DFT results

compound  symmetry  case  method  remark  result  observed
Sn2TaNbO7  Cm, #8  -  SOGGA11  -  mean electronic dielectric constant ε∞ 6.358; zero-frequency electronic refractive index (directional average) 2.522  -
LaH2Br  R-3m, #166  at 1.5 GPa  LDA  -  volume 16.8 Å³/atom  -
Cs2ZnCl2F3  Cmmm  -  HSE06  -  isotropic aggregate VS 1.705 km s⁻¹; Debye temperature from elastic wave velocities 197.0 K  -
HfNbC  R3m, #160  -  PBEsol  -  Debye temperature from elastic wave velocities 299.5 K  -
YZrF6  Fm-3m  -  LDA  -  DOS near EF (about ±0.2 eV) 0.706 states/eV per atom  -
CsRbSe  P4_2/mmc, #131  -  HSE06  -  lowest zone-centre optic mode frequency (negative when imaginary) 37.47 1/cm  -
Ba2LuVO6  Fm-3m, #225  -  PBEsol  -  volume 13.5 Å³/atom  -
TiNbMoRu  F-43m, #216  -  PBEsol  -  E_f -0.35 eV atom⁻¹  -
Ca2As2O7  C2/m, #12  at the lattice parameters of Ca2Ta2O7  GW (G0W0 from HSE06)  -  theoretical bandgap 6.43 eV  -
Si4GeSn3  Cmm2  +4.5% biaxial strain in the (001) plane, other dimensions held  r²SCAN  -  lowest zone-centre optic mode frequency (negative when imaginary) 69.04 1/cm  -
TaMoS3Te  P3m1, #156  -  rVV10  doubtful: two programs disagree under rVV10  DOS near EF (about ±0.2 eV) 0.550 states/eV per atom; elastic tensor component C11 109.9 GPa  -
Sc2InGaO6  P-3m1, #164  -  PBEsol  -  elastic tensor component C13 85.68 GPa; elastic tensor component C33 264.6 GPa; elastic tensor component C44 63.40 GPa; Hill-averaged Poisson ratio 0.379; longitudinal sound speed in the polycrystalline material 6.700 km s⁻¹; isotropic aggregate VS 2.958 km s⁻¹  -
Ba2SrS3  P-3m1, #164  -  LDA  -  hole effective mass (harmonic mean over directions) 0.542 mₑ  -
Na2RuO2Cl4  I4/mmm, #139  -  LDA  -  CBM effective mass 1.57 mₑ  -
MgZnSn2As4  I-4  +1% biaxial strain in the (100) plane  PBEsol  -  lowest zone-centre optic mode frequency (negative when imaginary) 57.16 1/cm  -
Hf2AlSi2  Immm, #71  (010)-plane biaxial strain: +1.6%, cell clamped out of plane  PET-MAD-S 1.6 (machine-learned potential)  -  lowest zone-centre optic mode frequency (negative when imaginary) 86.84 1/cm  -
Rb3HCl2  P-3m1  -  GAM  -  Debye temperature from elastic wave velocities 176.5 K  -
Ca2Rh3Co2B4  Fmmm  -  PBEsol  -  DOS near EF (about ±0.4 eV) 0.355 states/eV per atom; Voigt–Reuss–Hill shear modulus 97.36 GPa; Young's modulus E in the Hill approximation 245.8 GPa; Hill-averaged Poisson ratio 0.262; longitudinal sound speed in the polycrystalline material 6.724 km s⁻¹; isotropic aggregate VS 3.816 km s⁻¹  -
SrB2PtO6  R-3, #148  +1% (11-20) biaxial strain  PBEsol  -  theoretical minimum vertical band gap 2.445 eV  -
Au4GeBi2S  I-42m, #121  at the lattice parameters of In4GeBi2S  r²SCAN  -  average nearest-neighbor distance 2.694 Å; average distance from the Au site to its 4 nearest neighbors 2.789 Å  -
TiCu3Al2  P4/mmm, #123  -  LDA  -  theoretical bandgap 0.00 eV  -
SiGe  P2_1, #4  -  PBEsol  doubtful  static dielectric constant κ 29.3  -
Lu6SeS12  R-3  -  r²SCAN  -  volume 22.3 Å³/atom  -
BN  F-43m  +3.6% uniaxial strain along [001]  TM  -  theoretical minimum vertical band gap 8.723 eV  BN (hexagonal (h-BN), P63/mmc): smallest direct gap = 6.4 eV (film, 300 K, photocurrent spectroscopy)